DFT results

Q: What does HISS give for ZrTiN2 (P-6, hexagonal)?
A: The calculated band gap is 0.0 eV.

Task: estimate the HSE result for α-GeSe ((001) plane strained biaxially by -1%).
Answer: calculated band gap 1.3 eV
When unstrained GeSe (Pnma) is measured, the band gap is 1.2 eV (optical).

Task: estimate the DD-r2SCANH result for ZrO2 (Pca21).
Answer: calculated band gap 6.2 eV
In the lab, ZrO2 (phase not stated) shows a band gap of 5.68 eV.

Q: What does r²SCAN give for Ca5VO6 (C2/m, monoclinic) (+1% [010] uniaxial strain) (remark: not the ground state)?
A: The calculated band gap is 1.3 eV.

Q: What does r2SCAN+rVV10 give for InSbS (C2/m, monoclinic)?
A: The calculated band gap is 1.1 eV.

Q: What does r2SCAN+D3(BJ) give for Y4Se3SCl4 (Fmm2, orthorhombic)?
A: The calculated band gap is 2.8 eV.

Task: estimate the SCAN result for MgTiCuZn (F-43m, cubic).
Answer: calculated band gap 0.0 eV

Q: What does evGW@r2SCAN give for GeSi3 (R3m)?
A: The calculated band gap is 1.2 eV.

Q: What does HSE give for MgSe (R3m) (+0.8% uniaxial strain along [1-100])?
A: The calculated band gap is 3.6 eV.
In the lab, unstrained MgSe (zinc blende, F-43m) shows a band gap of 4.05 eV (300 K).

Task: estimate the HSE result for Sr2Ca2Bi2S (I4/mmm, tetragonal) (under uniaxial strain of -4.5% in the [001] direction, other dimensions fixed).
Answer: calculated band gap 1.0 eV

Task: estimate the HISS result for TaRh2 (Cmcm, orthorhombic) ((010) plane strained biaxially by -3.6%).
Answer: calculated band gap 0.0 eV

Q: What does GGA-PBEsol give for LuWO4 (P2/c) (+2.4% biaxial strain in the (010) plane, other dimensions held)?
A: The calculated band gap is 0.0 eV.

Q: What does GGA-PBEsol give for sphalerite-type CdTe?
A: The calculated band gap is 0.6 eV.
When it is measured, the band gap is 1.45 eV (bulk).

Task: estimate the HSE result for VW2 (I4/mmm, tetragonal) (+1.5% shear deformation between [001] and [110]).
Answer: calculated band gap 0.0 eV

Q: What does GGA-PBEsol give for Hf2ZrRh6Ga3 (Immm, orthorhombic)?
A: The calculated band gap is 0.0 eV.

Q: What does rMGGAC give for GaNbO4 (Cmcm, orthorhombic)?
A: The calculated band gap is 4.5 eV.

Q: What does HSE give for CdZnSSe (R3m) (-4.5% uniaxial strain along [0001], other dimensions held)?
A: The calculated band gap is 1.9 eV.
Experimentally, Cd0.5Zn0.5S0.5Se0.5 (wurtzite, P63mc) has a band gap of 2.45 eV (film, 300 K, optical transmission).

Task: estimate the HSE result for BaCuIn3 (I-4m2, tetragonal).
Answer: calculated band gap 0.0 eV

Task: estimate the LDA result for BaIn2 (Imma, orthorhombic) ((001) plane strained biaxially by +0.75%).
Answer: calculated band gap 0.0 eV

Q: What does rSCAN give for AlB3P3As (Pm, monoclinic)?
A: The calculated band gap is 0.5 eV.

Task: estimate the r²SCAN result for AlB2-type MgB2 (P6/mmm, hexagonal) (+1.5% shear deformation between [1-100] and [11-20]).
Answer: calculated band gap 0.0 eV
As measured, unstrained MgB2 (P6/mmm) has a band gap of 0 eV (a metal, no gap).

Q: What does GFN1-xTB (tight binding) give for 2H-WS2 (P6_3/mmc, hexagonal) ((0001) plane strained biaxially by -0.75%) (remark: doubtful: it relaxed to a cell whose proportions differ from the given one's by over 8%)?
A: The calculated band gap is 1.8 eV.
When unstrained WS2 (2H, P63/mmc) is measured, the band gap is 1.4 eV (bulk, indirect).

Q: What does r2SCAN+D3(BJ) give for ZrS2 (R-3m, rhombohedral) ((0001) plane strained biaxially by -1.5%)?
A: The calculated band gap is 1.0 eV.
In experiments on unstrained ZrS2 (phase not stated), the band gap is 1.68 eV (indirect).

Q: What does LDA give for In2TeS4 (C2/m, monoclinic)?
A: The calculated band gap is 0.6 eV.

Q: What does PBE0 give for BaCa2SeO6 (R-3) (+2% biaxial strain in the (0001) plane)?
A: The calculated band gap is 5.2 eV.

Q: What does LDA give for L21 Ni2CuSb?
A: The calculated band gap is 0.0 eV.

Q: What does HSE give for cubic Ni4N (biaxially strained by -2.4% in the (001) plane, cell otherwise fixed)?
A: The calculated band gap is 0.0 eV.

Task: estimate the HSE result for CsAuO2 (C2/m).
Answer: calculated band gap 2.7 eV

Q: What does r²SCAN give for gamma-H2CdO2 ((001) plane strained biaxially by +1%)?
A: The calculated band gap is 2.3 eV.
In experiments on H2CdO2 (P-3m1), the band gap is 4.45 eV (nanostructure, 40 nm, optical absorption).

Q: What does vdW-DF-C09 give for Y2Si3N6 (C2/m, monoclinic)?
A: The calculated band gap is 2.0 eV.

Q: What does BEEF-vdW give for W5Ag (Cmmm, orthorhombic) ((001) plane strained biaxially by +2%)?
A: The calculated band gap is 0.0 eV.

Q: What does GW (G₀W₀@r2SCAN) give for h-BN (-1.5% [1-100] uniaxial strain)?
A: The calculated band gap is 6.1 eV.
When unstrained BN (hexagonal, P63/mmc) is measured, the band gap is 6.4 eV (approximate).